DFT results

crystal & symmetry & system & method & result & observed \\
\hline
Ni2SiS4 & P4/nmm, #129 & - & r2SCAN+rVV10 & E_form -0.42 eV atom⁻¹ & - \\
Ba4AgAsTe2 & I4/mmm, #139 & - & DFT-r2SCAN & magnetic moment per atom 0.00 μB/atom & - \\
Gd2AuON & I-4m2, #119 & - & DFT-r2SCAN & mean atomic volume 19.8 A^3/atom & - \\
RbScTe2 (rubidium scandium telluride) & R-3m, #166 & - & DFT-PBE & density 4.62 g/cc; energy above the convex hull of competing phases -59 meV per atom; E_coh per atom 3.67 eV atom⁻¹ & - \\
Cs2KLaCl6 (cesium potassium lanthanum chloride) & R-3, #148 & - & r2SCAN0 & magnetic moment per atom 0.00 μB/atom & - \\
KLaH3 (potassium lanthanum hydride) & P4/nmm, #129 & - & DFT-PBE & magnetic moment per atom 0.00 μB/atom & - \\
Rb2ZrBr4Cl2 & I4/mmm, #139 & - & r2SCAN+rVV10 & mean atomic volume 31.5 A^3/atom & - \\
intermetallic Na2CdPb & F-43m, #216 & - & DFT-r2SCAN & density 6.07 g/cc; energy above the convex hull of competing phases 7 meV per atom; E_coh per atom 1.74 eV atom⁻¹; total DOS at the Fermi energy 0.10 per eV per atom & - \\
BeB2C2 & Pmmn, #59 & compare: elements & DFT-PBE & equilibrium volume V_0 (GGA-PBE) 7.83 A^3/atom; PBE formation energy -0.097 eV atom⁻¹ & - \\
IrO2F3 & C2/m, #12 & - & r2SCAN+D4 & magnetic moment per atom 0.00 μB/atom & - \\
Tl3Cu8S7 (thallium copper sulfide) & Pmm2, #25 & - & DFT-r2SCAN & mean atomic volume 18.7 A^3/atom & - \\
NiAs-type ScTe & P63/mmc & - & DFT-PBE & E_form -1.18 eV atom⁻¹ & - \\
strontium pyrotantalate & Cmcm, #63 & - & r2SCANh & mean atomic volume 13.9 A^3/atom & Sr2Ta2O7 (Cmc21): volume 13.84 Å³/atom (diffraction) \\
RbGd2CuSe4 & Cmcm & - & r2SCAN+rVV10 & magnetic moment per atom 0.00 μB/atom & - \\
Ba2FeOsO6 & R-3m & - & DFT-r2SCAN & maximum on-site magnetic moment 3.82 μ_B; saturation magnetization 0.00 T & - \\
Mn3GaH & P4mm & - & DFT-r2SCAN & magnetic moment per atom 0.00 μB/atom & - \\
RbMo3O8 (rubidium molybdenum oxide) & P-3m1, #164 & - & DFT-r2SCAN & maximum on-site magnetic moment 1.38 μ_B; saturation magnetization 0.00 T; lowest energy among non-FM spin configurations, referenced to FM -61 meV per magnetic atom & - \\
NaMgP (sodium magnesium phosphide) & P63/mmc, #194 & - & DFT-r2SCAN & magnetic moment per atom 0.00 μB/atom & - \\
CsSnBSe3 & P-1, #2 & - & r2SCAN+rVV10 & magnetic moment per atom 0.00 μB/atom & - \\
intermetallic TiMn4Co5 & P4/mmm, #123 & - & DFT-PBE & density 7.79 g/cc; energy above the convex hull of competing phases 28 meV per atom; E_coh per atom 4.69 eV atom⁻¹; total DOS at the Fermi energy 0.74 per eV per atom & - \\
Cs2AgGaC6 (cesium silver gallium carbide) & Amm2, #38 & - & DFT-r2SCAN & magnetic moment per atom 0.00 μB/atom & - \\
LaAc3Fe4O12 & Pm & - & DFT-HSE06 & Heyd–Scuseria–Ernzerhof (HSE06) energy gap E_g 3.68 eV & - \\
KTi2VO6 & C2/m & - & r2SCAN+rVV10 & theoretical band gap 0.54 eV & - \\
Pb3SiO5 & P1, #1 & - & r2SCAN+rVV10 & mean atomic volume 15.9 A^3/atom & - \\
intermetallic HfNiGa & P-6m2, #187 & - & DFT-PBE & modulus of rigidity 59 GPa; Young's modulus 155 GPa & - \\
K3OCl & R-3c & - & DFT-r2SCAN & magnetic moment per atom 0.00 μB/atom & - \\
CoO2 & I41/amd & - & DFT-r2SCAN & mean atomic volume 9.5 A^3/atom & CoO2 (Cm): volume 10.12 Å³/atom (diffraction) \\
MnCuP (manganese copper phosphide) & Pnma, #62 & - & r2SCAN+rVV10 & maximum on-site magnetic moment 3.77 μ_B; saturation magnetization 0.00 T; magnitude of the spin polarisation of the Fermi-level density of states 0.0 %; lowest energy among non-FM spin configurations, referenced to FM -303 meV per magnetic atom & - \\
lithium cyanamide & I4/mmm, #139 & - & DFT-PBE & modulus of rigidity 16.9 GPa; Young's modulus 45 GPa & - \\
KAuS2 & Pmmm & no spin & DFT-r2SCAN & E_form -0.67 eV atom⁻¹ & - \\
Be3B2O6 & C2, #5 & - & the learned potential PET-MAD, at its own relaxed structure and not DFT's & MLIP-optimized volume 6.91 A^3/atom; formation energy (MLIP relaxation, no DFT) -2.742 eV atom⁻¹; ML-potential energy above competing phases at the potential's own optimised structure 43 meV per atom & - \\
cadmium metaarsenate & P-31m, #162 & - & DFT-PBE & E_form -1.22 eV atom⁻¹ & - \\